Simulation summary

| Crystal | Space group | Case | Functional | Remark | Result | experiment |
|---|---|---|---|---|---|---|
| In5GaNAs5 | Cm, #8 | - | MACE-MPA-0 (machine-learned potential) | - | Hill shear modulus 22.78 GPa; aggregate Young's modulus Y (VRH) 60.25 GPa; Poisson's ratio (Voigt–Reuss–Hill average) 0.322; empirical Vickers hardness estimate 3.440 GPa; v_L (polycrystal) 3.975 km s⁻¹; transverse wave speed c_T in a polycrystalline solid 2.036 km s⁻¹ | - |
| HfSnTe4 | P-4m2, #115 | - | DFT (PBEsol) | - | theoretical density 7.332 g/cm^3; avg. NN distance r_NN 2.906 angstrom; a 4.922 angstrom; cell parameter along the c axis 7.548 angstrom; mean distance between the tellurium site and the 2 closest atoms 2.906 angstrom | - |
| Li2AuSn | F-43m, #216 | - | DFT-LDA | without LO-TO splitting | highest-frequency Γ mode without LO–TO splitting 353 cm⁻¹ | - |
| MnNi3 | P4/mmm, #123 | +1.6% uniaxial strain along [001], other dimensions held | DFT (PBE) | - | magnetic moment 0.00 μB per atom | unstrained MnNi3 (phase not stated): saturation moment per atom = 1.02 μB |
| EuSiN2 | P3m1 | - | SevenNet-l3i5 (machine-learned potential) | - | atomic volume 14.1 Å^3/atom | - |
| InSe | - | sheet | optB88-vdW | - | valence band maximum below the vacuum level 6.21 eV | - |
| ordered Sc0.5Al0.25Ga0.25N | Pm, #6 | - | DFT (PBE) | - | atomic volume 12.8 Å^3/atom | - |
| perovskite potassium magnesium fluoride | - | +3% uniaxial strain along [110] | PET-OMat-S (machine-learned potential) | - | atomic volume 13.5 Å^3/atom | unstrained KMgF3 (Pm-3m): volume = 12.67 Å³/atom (diffraction) |
| Ag2Cu2PBr | P4mm, #99 | - | DFT-LDA | - | atomic volume 17.3 Å^3/atom | - |
| Sr2HfSnO6 | P4/mmm, #123 | - | DFT (PBE) | - | effective mass of electrons 0.30 m0 | - |
| AgMnO2 | P6_3/mmc, #194 | on the lattice of AgNiO2 | DFT (PBEsol) | - | total DOS at the Fermi energy 0.625 states/eV per atom; degree of spin polarisation around E_F -66.69 %; maximum spin magnetic moment on a single atom 2.159 μ_B | - |
| ordered W0.25Mo0.75Se0.5Te1.5 | Imm2, #44 | +1.5% shear strain between [001] and [100] | PBE0 | doubtful: the k-points may have missed a band edge, or a crossing of bands | computed energy gap 1.70 eV | - |
| Cd6S3Se2Te | P31m, #157 | - | DFT-LDA | - | ΔH_f -0.55 eV/atom | - |
| AlGe2TaO6 | Fm-3m, #225 | at 6 GPa | DFT (PBE) | - | atomic volume 11.2 Å^3/atom | - |
| hexagonal Na3Sb | P63/mmc | - | RPBE | without LO-TO splitting | highest-frequency Γ mode without LO–TO splitting 194 cm⁻¹ | - |
| CsFeMnO4 | Cm, #8 | - | PBE+U | - | a 13.86 angstrom; b 5.762 angstrom; cell parameter along the c axis 9.284 angstrom; angle β between the conventional lattice vectors a and c 131.4 degrees | - |
| SnHfO4 | Cmmm, #65 | - | DFT (PBE) | - | atomic volume 12.7 Å^3/atom | - |
| ordered Si0.5Ge0.25Sn0.25 | R3m, #160 | - | DFT (PBE) | - | ΔH_f 0.13 eV/atom | - |
| Sr2TiIrO6 | I4/m, #87 | - | DFT (PBE) | - | atomic volume 12.3 Å^3/atom | - |
| ω-tantalum | - | - | PET-OMAD-S (machine-learned potential) | - | atomic volume 18.0 Å^3/atom | Ta (P-421m): volume = 18.44 Å³/atom (295 K, diffraction) |
| Hf2Ti2S4TeSe3 | - | sheet, -0.75% uniaxial strain along a shortest lattice vector | DFT (r2SCAN) | - | strain energy per atom 0.532 meV/atom; uniaxial stress (tension positive) -0.525 N/m | - |
| AuGaTe2 | R-3m, #166 | - | DFT (PBEsol) | - | electronic density of states near the Fermi level (within about 0.2 eV) 0.486 states/eV per atom; average electron speed at the Fermi level 8.943 10⁵ m/s | - |
| ordered Sn0.25Ge0.25Si0.5O2 | Cmm2, #35 | -2% uniaxial strain along [100] | rigid-ion Morse (force field) | - | atomic volume 9.4 Å^3/atom | - |
| ordered Ti0.25Hf0.5Zr0.25Si | Pmmm, #47 | - | PET-OMat-S (machine-learned potential) | without LO-TO splitting | highest-frequency Γ mode without LO–TO splitting 355 cm⁻¹ | - |
| RuBi2FeO6 | R3, #146 | - | PET-OMat-S (machine-learned potential) | - | C44 36.33 GPa; Poisson's ratio (Voigt–Reuss–Hill average) 0.357; v_L (polycrystal) 4.190 km s⁻¹; transverse wave speed c_T in a polycrystalline solid 1.978 km s⁻¹; elastic-constant Debye temperature T_D 280.1 K | - |
| tellurium-I | - | - | PBE+D3(BJ) | - | atomic volume 32.0 Å^3/atom | volume = 33.94 Å³/atom (diffraction) |
| ZrSiO4 | I41/amd | +1.5% uniaxial strain along [001] | WC | - | hole eff. mass (directional harmonic avg.) 2.101 m0 | - |
| cubic lanthanum aluminate | - | - | DFT (PBE) | - | a 3.812 angstrom; theoretical density 6.409 g/cm^3; avg. NN distance r_NN 2.064 angstrom; shortest La–X distance (X in the first shell) 2.696 angstrom; maximum distance from La to its first-shell neighbors 2.696 angstrom | a = 3.78 Å (perovskite); LaAlO3 (pseudocubic perovskite, R-3c): density = 6.51 g/cm³ (single crystal, 298 K) |
| In2AlP2As | P3m1, #156 | - | DFT (PBEsol) | - | atomic volume 24.5 Å^3/atom | - |
| B1 indium nitride | - | - | DFT (PBEsol) | - | a 4.640 angstrom; theoretical density 8.563 g/cm^3; avg. NN distance r_NN 2.320 angstrom; shortest N–X distance (X in the first shell) 2.320 angstrom; maximum distance from N to its first-shell neighbors 2.320 angstrom | InN (wurtzite, P63mc): density = 6810 kg/m³ (300 K) |
| chalcopyrite ZnSiAs2 | I-42d | -1% biaxial strain in the (001) plane | DFT (PBEsol) | - | lattice strain Δd/d_0 of the (001) planes 0.979 % | - |
| SnSi2Ge3 | Imm2, #44 | -3% uniaxial strain along [010] | DFT-LDA | - | strain energy per atom 8.855 meV/atom; axial stress under uniaxial loading (tensile positive) -4.125 GPa | - |